DFT results

- hexagonal tungsten disulfide (WS$_{2}$) in P6$_{3}$/mmc, No. 194, (0001) plane strained biaxially by +1%: LDA average electronic part of the relative permittivity 11.97 [measured: unstrained WS2 (3R, R3m): electronic permittivity 6.8 (along c, from reflectance at 0.83 um, at liquid-nitrogen temperature)]
- 3C-silicon carbide, +4.5% equibiaxial strain in (001), other strain components zero: PBEsol average electronic part of the relative permittivity 7.383, isotropically averaged refractive index n(λ → ∞) 2.717, optical birefringence (extraordinary minus ordinary) -0.041 [measured: unstrained SiC (3C, F-43m): electronic permittivity 6.5; unstrained SiC (6-layer polytype, P63mc): size of the birefringence 0.043 (at 589 nm, Thibault's sodium-light value); unstrained SiC (zincblende, F-43m): refractive index 2.6]
- altaite (lead telluride), (111) plane strained biaxially by +1.6%: LDA (remark: doubtful) average electronic part of the relative permittivity 32.29, isotropically averaged refractive index n(λ → ∞) 5.682 [measured: unstrained PbTe (Fm-3m): electronic permittivity 32.8, refractive index 5.48 (at 18520 nm)]
- AlPO4 in I-4, -1% biaxial strain in the (001) plane: r²SCAN+D4 average electronic part of the relative permittivity 2.110, isotropically averaged refractive index n(λ → ∞) 1.452, optical birefringence (extraordinary minus ordinary) 0.006 [measured: unstrained AlPO4 (P3221): electronic permittivity 2.32 (in the basal plane, optical value quoted from Weber's handbook); unstrained AlPO4 (berlinite, P3121): refractive index 1.524 (at 589 nm)]
- monoclinic ordered Sc$_{0.25}$Al$_{0.25}$In$_{0.5}$N in P2/m, No. 10, (001) plane strained biaxially by +1%: PBE (remark: doubtful) average electronic part of the relative permittivity 9.092
- sinoite (disilicon dinitride oxide): LDA average electronic part of the relative permittivity 3.393, isotropically averaged refractive index n(λ → ∞) 1.842 [measured: refractive index 1.74 (sinoite, at 589 nm, least principal value)]
- rhombohedral Sn$_{3}$PtS$_{7}$Se in R3m, No. 160: PBE (remark: doubtful) average electronic part of the relative permittivity 7.899, isotropically averaged refractive index n(λ → ∞) 2.811
- zinc-blende AlP in F-43m: PBEsol average electronic part of the relative permittivity 8.335, isotropically averaged refractive index n(λ → ∞) 2.887, optical birefringence (extraordinary minus ordinary) 0.000 [measured: electronic permittivity 7.54, refractive index 2.97 (at the band-gap photon energy)]
- zinc-blende GaP in F-43m: PBE+D3 average electronic part of the relative permittivity 10.47, isotropically averaged refractive index n(λ → ∞) 3.236, optical birefringence (extraordinary minus ordinary) 0.000 [measured: electronic permittivity 9.075 (single crystal), refractive index 3.45 (300 K)]
- cubic rubidium hexabromostannate, (110) plane strained biaxially by -1.5%: PBEsol (remark: doubtful) average electronic part of the relative permittivity 3.729, isotropically averaged refractive index n(λ → ∞) 1.931
- rhombohedral ZrSn$_{3}$S$_{8}$ in R$\bar{3}$m, No. 166: r2SCAN (remark: doubtful) average electronic part of the relative permittivity 7.132, isotropically averaged refractive index n(λ → ∞) 2.671
- zinc-blende ZnTe, (001) plane strained biaxially by +1.6%: PBEsol (remark: doubtful) average electronic part of the relative permittivity 9.200, isotropically averaged refractive index n(λ → ∞) 3.033 [measured: unstrained ZnTe (F-43m): electronic permittivity 7.28; unstrained ZnTe (zincblende, F-43m): refractive index 2.71 (single crystal, at 5100 nm, wedge exit angles)]
- orthorhombic ordered Ge$_{0.5}$Si$_{0.5}$O$_{2}$ in Cmmm, No. 65, fixed SnSiO$_{4}$ cell: PBEsol (remark: doubtful) average electronic part of the relative permittivity 4.658, isotropically averaged refractive index n(λ → ∞) 2.158
- cubic Au$_{3}$NbSe$_{4}$ in P$\bar{4}$3m, No. 215: PBE+D3(BJ)-ATM (remark: doubtful) average electronic part of the relative permittivity 8.995
- cubic thallium iodide (TlI) in Fm$\bar{3}$m, No. 225: r2SCAN average electronic part of the relative permittivity 5.300, isotropically averaged refractive index n(λ → ∞) 2.302, optical birefringence (extraordinary minus ordinary) 0.000 [measured: TlI (Cmcm): electronic permittivity 7.7 (square of refractive index, labelled sodium D line), refractive index 2.85 (at 546 nm, 298 K)]
- Cs2FBr in Fm-3m: PBE average electronic part of the relative permittivity 2.829, isotropically averaged refractive index n(λ → ∞) 1.682, optical birefringence (extraordinary minus ordinary) 0.000
- perovskite potassium magnesium fluoride in Pm$\bar{3}$m, No. 221: PBEsol+D3(BJ) average electronic part of the relative permittivity 2.118, isotropically averaged refractive index n(λ → ∞) 1.455, optical birefringence (extraordinary minus ordinary) 0.000 [measured: electronic permittivity 2.04 (cubic perovskite), refractive index 1.404 (at 632.8 nm)]
- trigonal ordered WSe$_{0.5}$Te$_{1.5}$ in P3m1, No. 156, (0001) plane strained biaxially by -0.8%: PBE+D3(BJ) (remark: doubtful) average electronic part of the relative permittivity 16.17, isotropically averaged refractive index n(λ → ∞) 4.021
- trigonal In$_{3}$Al$_{2}$BN$_{6}$ in P31m, No. 157, uniaxial strain ∥ [0001]: +1%, transverse dimensions constant: PBE (remark: doubtful) average electronic part of the relative permittivity 7.695, isotropically averaged refractive index n(λ → ∞) 2.774
- cubic MgAg$_{6}$Cl$_{8}$ in Fm$\bar{3}$m, No. 225: PBEsol (remark: doubtful) average electronic part of the relative permittivity 4.708
- cubic potassium hexachloropalladate(IV) (K$_{2}$PdCl$_{6}$) in Fm$\bar{3}$m, No. 225: PBE (remark: doubtful) average electronic part of the relative permittivity 3.577, isotropically averaged refractive index n(λ → ∞) 1.891
- rutile TiO2 in P42/mnm, +2% uniaxial strain along [001]: LDA average electronic part of the relative permittivity 8.214, isotropically averaged refractive index n(λ → ∞) 2.866 [measured: unstrained TiO2 (rutile, P42/mnm): electronic permittivity 7.33 (low temperature), refractive index 2.903 (at 589 nm, higher of two principal indices)]
- h-ScN in P63/mmc: PBE (remark: doubtful) average electronic part of the relative permittivity 8.083, isotropically averaged refractive index n(λ → ∞) 2.843 [measured: ScN (Fm-3m): electronic permittivity 8.3 (film, spectroscopic ellipsometry), refractive index 2.46]
- InAlN2 in P3m1, +1% uniaxial strain along [0001]: PBEsol (remark: doubtful) average electronic part of the relative permittivity 6.531
- rhombohedral Cu$_{3}$TeS$_{3}$Cl in R3m, No. 160, (0001) plane strained biaxially by +3%: PBEsol (remark: doubtful) average electronic part of the relative permittivity 11.51, isotropically averaged refractive index n(λ → ∞) 3.393
- trigonal CaMg$_{2}$Sb$_{2}$ in P$\bar{3}$m1, No. 164, (10$\bar{1}$0) plane strained biaxially by -1.2%: PBEsol (remark: doubtful) average electronic part of the relative permittivity 10.74, isotropically averaged refractive index n(λ → ∞) 3.277
- zinc-blende germanium carbide in F$\bar{4}$3m, No. 216, +2% equibiaxial strain in (001), other strain components zero: PBEsol average electronic part of the relative permittivity 8.261, isotropically averaged refractive index n(λ → ∞) 2.874, optical birefringence (extraordinary minus ordinary) -0.031
- rhombohedral Sn$_{3}$S$_{2}$Se$_{4}$ in R3, No. 146: PBE+D3(BJ) (remark: doubtful) average electronic part of the relative permittivity 11.22, isotropically averaged refractive index n(λ → ∞) 3.349
- cubic strontium hydride fluoride (SrHF) in F$\bar{4}$3m, No. 216, fixed BaHF cell: PW91 average electronic part of the relative permittivity 2.623, isotropically averaged refractive index n(λ → ∞) 1.619, optical birefringence (extraordinary minus ordinary) 0.000
- zinc-blende ZnSe in F$\bar{4}$3m, No. 216: PBEsol (remark: doubtful) average electronic part of the relative permittivity 7.425 [measured: electronic permittivity 6.1 (zincblende)]
- chalcopyrite silver aluminum telluride, [100] axis strained uniaxially by +3%: LDA (remark: doubtful) average electronic part of the relative permittivity 9.296, isotropically averaged refractive index n(λ → ∞) 3.049
- Ruddlesden-Popper Ba2PbO4 in I4/mmm, +5.4% shear strain between [001] and [110]: LDA average electronic part of the relative permittivity 5.309, isotropically averaged refractive index n(λ → ∞) 2.304